With BEEF-vdW, we obtain for VCo<sub>2</sub> (Immm, No. 71) an electronic DOS in a window of about ±0.2 eV centered on the Fermi energy of 1.480 states/eV per atom, an avg. Fermi velocity v<sub>F</sub> of 2.365 10⁵ m/s, a spin polarisation near the Fermi level of -38.04 % and a largest local spin magnetic moment μ<sub>spin</sub> of 1.016 μB. Calculations on B8 MgTe (+4.5% (0001) biaxial strain, out-of-plane dimension fixed) with TPSS yield a hole effective mass (harmonic mean over directions) of 0.270 m₀, a strain energy of 35.38 meV/atom and a ⟨σ<sub>∥</sub>⟩ (tension positive) of 4.310 GPa. Calculations on Fe<sub>9</sub>CoPt<sub>2</sub> (C2/m, No. 12) with EAM (force field) yield a bulk modulus of 221 GPa. With HSE06+D3, we obtain for C<sub>2</sub>H<sub>7</sub>NS (Cc, No. 9) (remark: doubtful: two programs disagree under rVV10) a cell length b of 9.256 angstrom. When it is measured, a = 5.187, b = 9.311, c = 8.847 Å (193 K, X-ray diffraction, on the paper's own axes).